Computed values

compound	symmetry	functional	result	lab value
LaMn3Cr4O12	Im-3	HSE	maximum local magnetic moment 3.34 Bohr magnetons; volume magnetization μ0M 0.00 T; min(E_non-FM) − EFM -9 meV per magnetic atom	-
HgO2	Pbca	r2SCAN+rVV10	V/N 14.5 Å3/atom	volume = 14.62 Å³/atom (diffraction)